First-principles data

Compound	Space group	System	expt.	Theory	Result
ordered Mo0.5W0.5S2	P2_1/c	under 5 GPa pressure	Mo0.5W0.5S2 (alloy, P63/mmc) at ambient pressure: band gap 1.4 eV (photoluminescence at ambient conditions)	PBE	calculated band gap 0.00 eV
InGaO3	R-3	-0.8% uniaxial strain along [0001]	-	PBEsol	lattice constant a 5.246 Å; lattice constant c 13.96 Å; density 6.963 g/cm³; mean distance to the nearest neighbour 1.985 Å; shortest distance from Ga to its first shell of neighbours 1.957 Å; longest distance from Ga to its first shell of neighbours 2.069 Å